First-principles data

BaCaZrTiO6 (F-43m, #216) | SevenNet-0 (machine-learned potential) | formation energy per atom -3.1 eV per atom
HfZr2Ti2N5 (C2/m) | r2SCAN meta-GGA | formation energy per atom -1.9 eV per atom
Mg3SbAs (C2/m, #12) | PET-MAD-S 1.6 (machine-learned potential) | formation energy per atom -0.6 eV per atom
vanadium aluminium carbide MAX phase (P63/mmc, #194) | r2SCAN meta-GGA (remark: doubtful: it includes the strain energy of another functional's geometry) | formation energy per atom -0.6 eV per atom; vs expt.: formation enthalpy = -188 kJ/mol, or -0.488 eV per atom (give or take 0.037, at 298 K, from a reaction's equilibrium temperature)